{"formula": "W2IrPt", "sg": "Pmm2", "xc": "DFT (PBEsol)", "formation energy [eV per atom]": -0.3}
{"formula": "CMoSiW", "sg": "Pmm2", "xc": "DFT (PBE)", "remark": "doubtful: it includes the strain energy of another functional's geometry", "formation energy [eV per atom]": 0.0}
{"formula": "ScGaN2", "sg": "P3m1", "xc": "DFT (PBEsol)", "formation energy [eV per atom]": -1.1}
{"formula": "Ti3W3Al2", "sg": "R32", "xc": "DFT (PBE)", "formation energy [eV per atom]": -0.1}
{"formula": "Ba3K", "sg": "Fm-3m", "xc": "PET-OMAD-S (machine-learned potential)", "formation energy [eV per atom]": 0.1}
{"formula": "Ag2CuIn", "sg": "I-4m2", "xc": "PET-MAD-S 1.6 (machine-learned potential)", "formation energy [eV per atom]": 0.0}
{"formula": "C2NbZr", "sg": "Pmmn", "case": "2/2 superlattice", "xc": "DFT (PBEsol)", "formation energy [eV per atom]": -0.8}
{"formula": "NbTaW2", "sg": "P4/mmm", "xc": "MACE-MPA-0 (machine-learned potential)", "formation energy [eV per atom]": -0.1}
{"formula": "antiperovskite BiCa3N", "xc": "DFT (PBE)", "formation energy [eV per atom]": -1.0}
{"formula": "Ca3Tl2Cd", "sg": "P-3m1", "xc": "r2SCAN meta-GGA", "remark": "doubtful: it includes the strain energy of another functional's geometry", "formation energy [eV per atom]": -0.5}
{"formula": "AsCa2Cl", "sg": "R-3m", "xc": "DFT (PBEsol)", "formation energy [eV per atom]": -1.7}
{"formula": "Ba3Cl8Sr", "sg": "Pm-3m", "xc": "DFT (PBEsol)", "formation energy [eV per atom]": -2.6}
{"formula": "CN3NbTi3", "sg": "P4mm", "xc": "r2SCAN meta-GGA", "formation energy [eV per atom]": -1.6}
{"formula": "Ag2GaInTe4", "sg": "I-4", "xc": "DFT (PBE)", "formation energy [eV per atom]": -0.2}
{"formula": "GeO4Si", "sg": "Cmmm", "xc": "SevenNet-l3i5 (machine-learned potential)", "formation energy [eV per atom]": -2.1}
{"formula": "3R-CaGe2", "xc": "AM05", "formation energy [eV per atom]": -0.5}
{"formula": "Au5Nb3", "sg": "Im-3m", "xc": "PET-OMAD-S (machine-learned potential)", "formation energy [eV per atom]": 0.1}
{"formula": "GeO4Pb", "sg": "I41md", "xc": "DFT (PBE)", "formation energy [eV per atom]": -1.1}
{"formula": "C2MoTa", "sg": "R3m", "xc": "r2SCAN meta-GGA", "formation energy [eV per atom]": 0.1}
{"formula": "AgMo3", "sg": "Cmmm", "xc": "DFT (PBE)", "formation energy [eV per atom]": 0.2}
{"formula": "rock-salt ScS", "sg": "Fm-3m", "xc": "r2SCAN meta-GGA", "formation energy [eV per atom]": -2.1, "expt.": "formation enthalpy = -413 kJ/mol, or -2.14 eV/atom (powder, 298 K, mass-loss Knudsen effusion)"}
{"formula": "Cu2TaTi", "sg": "Fm-3m", "xc": "r2SCAN+SOC", "formation energy [eV per atom]": 0.1}
{"formula": "CaNi2Si2", "sg": "I4/mmm", "xc": "DFT-LDA", "formation energy [eV per atom]": -0.7}
{"formula": "CdSe2TeZn2", "sg": "P3m1", "xc": "DFT (PBE)", "formation energy [eV per atom]": -0.6}
{"formula": "B2 VRu", "sg": "Pm-3m", "xc": "optB88-vdW", "formation energy [eV per atom]": -0.2}
{"formula": "shandite-type Ni3S2Sn2", "xc": "DFT (PBE)", "formation energy [eV per atom]": -0.4}
{"formula": "TiMoN2", "sg": "P63/mmc", "xc": "RPBE", "formation energy [eV per atom]": -1.0}
{"formula": "Mg2Ni3N", "sg": "R-3m", "xc": "DFT (PBE)", "formation energy [eV per atom]": 0.1}
{"formula": "In3N4Zr", "sg": "Pm-3m", "xc": "DFT (PBEsol)", "formation energy [eV per atom]": -0.2}
{"formula": "NaN3", "sg": "R-3m", "case": "started as R-3m", "xc": "rSCAN", "remark": "doubtful: it includes the strain energy of another functional's geometry", "formation energy [eV per atom]": -0.1, "expt.": "formation enthalpy = 21.3 kJ/mol (at 298 K)"}
{"formula": "GePdSi", "sg": "P4/nmm", "xc": "MACE-MPA-0 (machine-learned potential)", "formation energy [eV per atom]": 0.0}
{"formula": "PtRuTa2", "sg": "I4/mmm", "xc": "PET-OMAD-S (machine-learned potential)", "formation energy [eV per atom]": -0.5}